{"formula": "In1 Lu1 O6 Te1", "sg": "P321", "xc": "r2SCANh", "calculated band-gap energy [eV]": 4.32}
{"formula": "Cr1 K1 Se2", "sg": "R-3m", "xc": "r²SCAN", "maximum spin polarization of the current over all directions [%]": 0.0, "maximum altermagnetic spin splitting [eV]": 0.00, "average AM spin splitting [eV]": 0.000}
{"formula": "Br6 Li1 Mn1 Ru1", "sg": "C2", "xc": "r2SCAN+U+rVV10", "calculated Eg (direct) [eV]": 0.56}
{"formula": "NaLuW2O8", "sg": "I-4m2", "xc": "r²SCAN", "volume [A^3/atom]": 14.2}
{"formula": "Fe1 Mn1 S3 Tl1", "sg": "Pmm2", "xc": "r²SCAN", "largest atomic magnetic moment [μ_B]": 3.96, "μ_0M_s [T]": 0.00, "energy advantage of parallel spin alignment over the best alternative arrangement [meV per magnetic atom]": -340.8}
{"formula": "Na2ZnF4", "sg": "Pbam", "xc": "HSE06", "calculated band-gap energy [eV]": 6.94}
{"formula": "B2 Lu4 O9", "sg": "P21/c", "xc": "PBE0", "calculated Eg (direct) [eV]": 7.20, "D_calc [g/cc]": 8.41, "energy relative to the most stable decomposition products [meV atom⁻¹]": 32}
{"formula": "Li2GeO3 (lithium metagermanate)", "sg": "P21/c", "experiment": "Li2GeO3 (Cmc21): density = 3.5 g/cm³ (single crystal, 293 K, ultrasonic velocity)", "xc": "r²SCAN", "D_calc [g/cc]": 3.39, "energy relative to the most stable decomposition products [meV atom⁻¹]": 23, "cohesive energy [eV per atom]": 4.70}
{"formula": "Be2 Co1 Ni1", "sg": "Fm-3m", "xc": "PBE", "net magnetization [μ_B/atom]": 0.00}
{"formula": "Bi1 Mn1 Ni1 Pb1", "sg": "P3m1", "xc": "r2SCAN+rVV10", "largest atomic magnetic moment [μ_B]": 4.00, "μ_0M_s [T]": 0.00, "magnitude of the spin polarization at the Fermi level [%]": 0.0, "energy advantage of parallel spin alignment over the best alternative arrangement [meV per magnetic atom]": -23}
{"formula": "As4 Eu2 Ir1 Rh3", "sg": "P-4m2", "xc": "r²SCAN", "B0 [GPa]": 88}
{"formula": "spinel LiTi2O4", "sg": "Fd-3m", "experiment": "volume = 10.55 Å³/atom (diffraction)", "xc": "r²SCAN", "volume [A^3/atom]": 10.5}
{"formula": "ordered Rb0.5Na2.5As", "sg": "Immm", "xc": "HSEsol", "calculated band-gap energy [eV]": 0.31}
{"formula": "K2ReI6 (potassium hexaiodorhenate)", "sg": "P21/c", "xc": "r²SCAN", "net magnetization [μ_B/atom]": 0.00}
{"formula": "Br8 Fe1 Nb1", "sg": "Cmcm", "xc": "r2SCAN+rVV10", "net magnetization [μ_B/atom]": 0.00}
{"formula": "D022 TaPd3", "xc": "r²SCAN", "elastic shear modulus [GPa]": 92, "Young's modulus (Y) [GPa]": 245}